Simulation summary

CuAgIrBr6 (copper silver iridium bromide) (R3), under biaxial strain of +2.4% in the (0001) plane by HSE06+D3(BJ) → calculated bandgap 0.00 eV
Ag3CuS8Si2Zn2 (P1), under uniaxial strain of +2% in the [010] direction by r²SCAN → conduction-band effective mass 0.23 m0
intermetallic Mn2Fe5Ni (Imm2) by GGA-PBEsol → net magnetic moment μ 0.36 μB per atom
KCu3V4O12 (R-3) by PBE+U → calculated Eg sampled on the k-grid (possibly larger than the full-zone gap, set to 0 when less than 0.1 eV) 0.00 eV
Zr2Ga3 (Cmcm) by r²SCAN → atomic volume 18.4 Å³ per atom [experiment: Zr2Ga3 (Fdd2): volume 17.85 Å³/atom (diffraction)]
ordered Fe5Sn0.5Ge0.5 (C2/m) by SevenNet-l3i5 (machine-learned potential) → Voigt–Reuss–Hill shear modulus 42.20 GPa, Young's modulus (Voigt–Reuss–Hill average) 114.1 GPa, Poisson's ratio (Voigt–Reuss–Hill average) 0.351, polycrystalline longitudinal sound velocity 4.707 km/s, transverse sound velocity vt of the polycrystalline aggregate 2.252 km/s, elastic Debye temperature θD 325.2 K
C2La6SbSn (Fm-3m) by mBEEF → calculated bandgap 0.00 eV
ordered CsAl0.5Ga0.5C2O6 (P-1), under uniaxial strain of +1% in the [100] direction by RS-DDH → calculated minimum direct energy gap 7.956 eV, median of the energy distribution of optical transitions 16.90 eV
CsCdBiBr6 (cesium cadmium bismuth bromide) (P-31c) by r²SCAN (remark: doubtful) → conduction-band effective mass 1.16 m0
Cd2Mn2SeTe3 (P3m1) by GGA-PBEsol → net magnetic moment μ 1.25 μB per atom
KNa2YCl6 (potassium sodium yttrium chloride) (R3) by r²SCAN → atomic volume 27.9 Å³ per atom
WHf2O6 (tungsten hafnium oxide) (C2) by GGA-PBEsol → Hf-site bond length averaged over the 4 nearest neighbours 1.942 Å
intermetallic La12Zn3Al (P4/mmm) by PET-MAD-S 1.6 (machine-learned potential) → lowest zone-center optical phonon frequency (negative if imaginary) -60.22 cm-1
rock-salt SeZn by HSE06+D3(BJ) (remark: doubtful: it includes the strain energy of another functional's geometry) → formation energy per atom -0.57 eV/atom [experiment: SeZn (F-43m): formation enthalpy -163 kJ/mol, or -0.8447 eV/atom (298 K)]
Sc2AgCu2 (I4/mmm) by r²SCAN → density of states N(E) averaged over approximately EF ± 0.2 eV 0.523 states/eV per atom
intermetallic VRu2Zn (Fm-3m) by r²SCAN → bulk modulus K 249 GPa
In2WO6 (indium tungsten oxide) (C2/m) by GGA-PBEsol → hole conductivity effective mass (directional harmonic mean) 1.592 m0
Nb3AlN2 (niobium aluminum nitride) (P63/mmc), under biaxial strain of -3% in the (0001) plane by HSE → density of states N(E) averaged over approximately EF ± 0.4 eV 0.467 states/eV per atom, strain energy 9.853 meV per atom, average in-plane stress (tensile positive) -0.617 GPa
ScRhPtSn (I-4m2) by LDA (VWN) (remark: doubtful: the average over energy may be far from the value at the Fermi level itself, and can even change the other way) → density of states N(E) averaged over approximately EF ± 0.2 eV 0.472 states/eV per atom
Mn2Ir3Ge (manganese iridium germanide) (P63/mmc) by DFT-LDA (remark: not the ground state; doubtful: it includes the strain energy of another functional's geometry) → formation energy per atom 0.28 eV/atom
ZrTiO4 (P2/c) by GGA-PBEsol → hole conductivity effective mass (directional harmonic mean) 1.501 m0
CaAs (P-62m) by r²SCAN (remark: doubtful: the gap is so narrow that the bands may be crossed or inverted) → calculated bandgap 0.09 eV
CGaLaScY (Pmmm), under biaxial strain of +0.8% in the (001) plane by r²SCAN → unit cell dimension a 4.572 Å, cell length b 5.043 Å, lattice parameter c 15.06 Å, density ρ 5.086 g/cm^3, average nearest-neighbor distance ⟨dNN⟩ 2.589 Å, minimum first-shell coordination distance d_min of Sc 2.286 Å
intermetallic TaVPd10 (C2/m) by r²SCAN → density of states N(E) averaged over approximately EF ± 0.4 eV 0.723 states/eV per atom, electron spin polarization in an energy window around EF 22.43 %, highest spin moment of any atom 1.745 μB
intermetallic MgLi5Mn3Ni3 (Imm2) by r²SCAN → net magnetic moment μ 1.09 μB per atom
LaY4AlO9 (lanthanum yttrium aluminum oxide) (Cm) by SevenNet-0 (machine-learned potential) → formation energy per atom -3.41 eV/atom
C22H14N2 (P21/c), pressurized to 6 GPa by r²SCAN+D3(BJ) (remark: without LO-TO splitting) → top zone-centre optical mode 3553 cm-1
CaO5SrTe (P1) by LMBJ → conduction-band effective mass 1.06 m0
intermetallic TaNb10 (C2/m), under biaxial strain of +1% in the (001) plane by r²SCAN → density of states N(E) averaged over approximately EF ± 0.4 eV 1.359 states/eV per atom, strain energy 1.271 meV per atom, average in-plane stress (tensile positive) 1.342 GPa
intermetallic ZrRuMnAl (F-43m), under uniaxial strain of -0.8% in the [001] direction by GGA-PBEsol → atomic volume 14.7 Å³ per atom
intermetallic Nb2Fe3Pt3 (Pmmm) by MACE-MPA-0 (machine-learned potential) → lowest zone-center optical phonon frequency (negative if imaginary) 90.17 cm-1
C7Cl5N (Pc) by DFT-LDA (remark: doubtful: it includes the strain energy of another functional's geometry) → formation energy per atom 0.10 eV/atom